DFT results

Crystal; Space group; System; Theory; Result; measured
CuAl₄; I4/mmm, No. 139; -; PET-OMAD-S (machine-learned potential); energy of formation -0.07 eV per atom; -
rhombohedral perovskite KNbO₃; -; -; MS-PBEl; energy of formation -2.49 eV per atom; KNbO3 (orthorhombic perovskite, Amm2): formation enthalpy = -1336 kJ/mol (powder, 298 K, oxide melt solution calorimetry with thermochemical cycle)
CoPt; P4/nmm; -; MS-PBEl; energy of formation -0.08 eV per atom; CoPt (P4/mmm): formation enthalpy = -25 kJ/mol (thermochemical compilation)
W₂IrAg; Pmmm, No. 47; -; GGA-PBEsol; "density of states within about 0.2 eV of the Fermi level 0.536 states/eV per atom; mean Fermi velocity 4.679 10⁵ m/s; shear modulus (Hill average) 137.9 GPa; Young's modulus (Hill average) 356.1 GPa; Drude plasma energy (mean over directions) 5.548 eV; resistivity times mean free path, ρλ (mean over directions) 10.14 10⁻¹⁶ Ω m²"; -
Y₂ZnNi₃; R3̄m, No. 166; -; HSE06 hybrid DFT; volume 16.2 Å³ per atom; -
Rb₂NaRhI₄Br₂; C2/m, No. 12; -; r2SCAN meta-GGA; volume 38.5 Å³ per atom; -
Sr₂La₂Ag₂Se₅S; C2/m, No. 12; -; r2SCAN meta-GGA; "hole mass (harmonic mean over directions) 0.467 m_e; highest zone-centre vibration of the computed cell 242.2 cm⁻¹; energy of mixing from SrLaAgSe3 and SrLaAgS3 in the C2/m structure 8.120 meV/atom"; -
Hg₄Se₃Te; Amm2, No. 38; -; r2SCAN+D3(BJ)-ATM; energy of formation -0.22 eV per atom; -
PbGaAlS₄; P4/nbm, No. 125; -; r2SCAN+rVV10+SOC; calculated smallest direct gap 1.986 eV; -
Mn₂FeAl₃; P4/mmm, No. 123; +4.5% [001]/[110] shear strain; r2SCAN meta-GGA; "density of states within about 0.2 eV of the Fermi level 0.490 states/eV per atom; spin polarisation near the Fermi level -34.49 %; largest spin moment on one atom 2.767 μB; energy relative to the unstrained cell 36.62 meV/atom; shear stress 5.540 GPa"; -
Y₂SiS; R3̄m, No. 166; -; PET-OMAD-S (machine-learned potential); lowest optical phonon at the zone centre (negative if imaginary) 139.2 cm⁻¹; -
LiMgRhH₆; F4̄3m, No. 216; -; RPA@r2SCAN; energy of formation -0.34 eV per atom; -
Si₄C₃Ge; P4̄3m, No. 215; under 6 GPa pressure; LAK; volume 12.4 Å³ per atom; -
PtAl₄Ge; P4/mmm, No. 123; -; r2SCAN meta-GGA; "density of states within about 0.2 eV of the Fermi level 0.202 states/eV per atom; Drude plasma energy (mean over directions) 4.176 eV; Drude plasma energy (in the basal plane) 4.250 eV; Drude plasma energy (along c) 4.023 eV; resistivity times mean free path, ρλ (mean over directions) 25.05 10⁻¹⁶ Ω m²; resistivity times mean free path, ρλ (in the basal plane) 24.21 10⁻¹⁶ Ω m²"; -
Ga₂Al₂Bi₃Sb; C2, No. 5; -; r2SCAN meta-GGA; "mean distance from Bi to its 4 nearest neighbours 2.749 Å; mean distance from Sb to its 4 nearest neighbours 2.682 Å"; -
TaPd2; Cmcm; -; SOGGA; volume 15.4 Å³ per atom; TaPd2 (Immm): volume = 15.36 Å³/atom (diffraction)